Computed values

Formula  Symmetry  experimental value  Theory  Remark  Result
rhombohedral TiF3  R-3c  a = 5.426, c = 13.634 Å (VF3 type)  optB86b-vdW  -  cell parameter a 5.437 Å; cell parameter along the c axis 13.620 Å
perovskite samarium scandate  -  SmScO3 (Pnma): band gap = 5.55 eV (film, ellipsometry)  PBE  4f levels left out  computed E_gap 4.41 eV
Heusler SnMnRh2  Fm-3m, #225  saturation moment per atom = 0.775 μB (Heusler, 5 K)  PBEsol  in its own antiferromagnetic order  magnetic moment per atom 0.00 μB per atom
inverse spinel magnesium indium sulfide  Imma, #74  -  PBE+D3  -  shear modulus (isotropic average) 26.1 GPa; isotropic Young's modulus 69.8 GPa; Poisson coefficient ν in the isotropic approximation 0.337